Calculated properties

formula & symmetry & system & method & result & measured \\
\hline
Ti$_{4}$Cu$_{3}$Ni$_{3}$ & Cmmm & 1 + 1 superlattice & HSEsol & density of states N(E) averaged over approximately E$_{F}$ ± 0.4 eV 0.362 states/eV per atom; spin polarization near the Fermi level 20.17 %; largest single-site spin moment (m$_{max}$) 0.877 Bohr magnetons & - \\
LaYN$_{2}$ & P4/nmm & 4 + 4 superlattice & optB88-vdW & density of states N(E) averaged over approximately E$_{F}$ ± 0.4 eV 0.098 states/eV per atom & - \\
PtAlIn & P4/mmm & 2 + 2 superlattice & DFT-r2SCAN & density of states N(E) averaged over approximately E$_{F}$ ± 0.4 eV 0.363 states/eV per atom & - \\
Ag$_{2}$ZnCdInGa & Pm & 1 + 1 superlattice & SCAN+rVV10 & density of states N(E) averaged over approximately E$_{F}$ ± 0.4 eV 0.291 states/eV per atom & - \\
Ba2Au2GaSn & Pmc21 & 1 + 1 superlattice & r2SCAN+SOC & density of states N(E) averaged over approximately E$_{F}$ ± 0.4 eV 0.551 states/eV per atom & - \\
TaSeS & R-3m & 4 + 4 superlattice & r2SCAN+D3(BJ) & density of states N(E) averaged over approximately E$_{F}$ ± 0.4 eV 0.473 states/eV per atom & - \\
WIr4 & I4/m & - & DFT-r2SCAN & density of states N(E) averaged over approximately E$_{F}$ ± 0.4 eV 0.817 states/eV per atom & - \\
Mg$_{2}$RuCu & P4/mmm & - & rMS-RPBEl & density of states N(E) averaged over approximately E$_{F}$ ± 0.4 eV 0.465 states/eV per atom & - \\
Co2GaGe & Fm-3m & - & DFT-r2SCAN & density of states N(E) averaged over approximately E$_{F}$ ± 0.4 eV 0.344 states/eV per atom; spin polarization near the Fermi level 20.56 %; largest single-site spin moment (m$_{max}$) 0.806 Bohr magnetons & - \\
TiNb & P-3m1 & 2 + 2 superlattice & r2SCAN+rVV10 & density of states N(E) averaged over approximately E$_{F}$ ± 0.4 eV 1.271 states/eV per atom & - \\
C54 titanium disilicide & - & - & DFT-r2SCAN & density of states N(E) averaged over approximately E$_{F}$ ± 0.4 eV 0.338 states/eV per atom; G$_{H}$ 122.6 GPa; modulus of elasticity (Hill average) 288.8 GPa; Poisson's ratio from the Hill-averaged bulk and shear moduli 0.178; longitudinal sound velocity v$_{l}$ (polycrystalline) 8.708 km/s; transverse acoustic velocity v$_{T}$ in polycrystalline form 5.452 km/s & shear modulus = 116.9 GPa (single crystal, Hill average of Nakamura's measured elastic constants), Young's modulus = 270 GPa (orthorhombic), Poisson's ratio = 0.24, longitudinal speed of sound = 8.63 km/s (at room temperature, from the elastic constants, on a single crystal), transverse speed of sound = 5.345 km/s (single crystal, Hill average of Nakamura's measured single-crystal elastic constants) \\
L12 VRh$_{3}$ & - & - & vdW-DF3-opt2 & density of states N(E) averaged over approximately E$_{F}$ ± 0.4 eV 0.771 states/eV per atom & - \\
Sn3Se & Pmm2 & - & PBEsol+D3(BJ)+SOC & density of states N(E) averaged over approximately E$_{F}$ ± 0.4 eV 0.446 states/eV per atom & - \\
SmSc2Pd3 & P4/mmm & - & DFT-PBEsol & density of states N(E) averaged over approximately E$_{F}$ ± 0.4 eV 1.886 states/eV per atom; spin polarization near the Fermi level 68.09 %; largest single-site spin moment (m$_{max}$) 5.493 Bohr magnetons & - \\
MgPt$_{2}$In & P4/mmm & - & DFT (LDA) & density of states N(E) averaged over approximately E$_{F}$ ± 0.4 eV 0.321 states/eV per atom & - \\
MoWCr$_{2}$Ni$_{2}$ & Imm2 & 1 + 1 superlattice & DFT-PBEsol & density of states N(E) averaged over approximately E$_{F}$ ± 0.4 eV 1.127 states/eV per atom & - \\
Sr2FeCuO4 & Amm2 & 1 + 1 superlattice & r2SCAN+rVV10 & density of states N(E) averaged over approximately E$_{F}$ ± 0.4 eV 0.135 states/eV per atom; spin polarization near the Fermi level 4.36 %; largest single-site spin moment (m$_{max}$) 3.172 Bohr magnetons & - \\
CoNiGa$_{2}$ & P4/mmm & 2 + 2 superlattice & mBEEF & density of states N(E) averaged over approximately E$_{F}$ ± 0.4 eV 0.486 states/eV per atom & - \\
tungsten tetraboride (WB$_{4}$) & Immm & - & DFT (LDA) & density of states N(E) averaged over approximately E$_{F}$ ± 0.4 eV 0.098 states/eV per atom & - \\
TiCoSi & Pnma & - & DFT (LDA) & density of states N(E) averaged over approximately E$_{F}$ ± 0.4 eV 0.776 states/eV per atom & - \\
Ta$_{2}$Rh$_{2}$Cu$_{2}$Ni$_{3}$Pt$_{3}$ & R3m & 1 + 1 superlattice & OFR2 & density of states N(E) averaged over approximately E$_{F}$ ± 0.4 eV 1.011 states/eV per atom & - \\
TaCo3 & I4/mmm & - & DFT-r2SCAN & density of states N(E) averaged over approximately E$_{F}$ ± 0.4 eV 1.073 states/eV per atom & - \\
4Hb-tantalum disulphide & - & - & r2SCAN+D3(BJ) & density of states N(E) averaged over approximately E$_{F}$ ± 0.4 eV 0.506 states/eV per atom & - \\
AgPtB & P-3m1 & 4 + 4 superlattice & vdW-DF3-opt1 & density of states N(E) averaged over approximately E$_{F}$ ± 0.4 eV 0.391 states/eV per atom & - \\